crystal & space group & case & theory & volume [Å³/atom] & measured \\
\hline
Ti$_{6}$Cd$_{2}$Cu & No. 69 & +0.75% axial strain in the [010] direction & GGA-PBEsol & 16.7 & - \\
LuInW$_{2}$O$_{8}$ & No. 164 & - & PET-MAD-S 1.6 (machine-learned potential) & 18.8 & - \\
MgCd3Se3Te & P3m1 & - & HSE & 29.9 & - \\
SiC & No. 44 & +0.8% biaxial strain parallel to (100) & Tersoff (force field) & 10.6 & unstrained SiC (R3m): volume = 10.33 Å³/atom (diffraction) \\
SrLi & No. 123 & - & LDA & 34.6 & - \\
Pb$_{2}$SnS$_{3}$ & No. 71 & +1.5% biaxial strain parallel to (010) & r²SCAN & 26.7 & - \\
Ga$_{3}$AlSbAs$_{3}$ & No. 156 & - & HSE & 24.4 & - \\
Cd$_{2}$STe & No. 166 & - & r²SCAN & 24.1 & - \\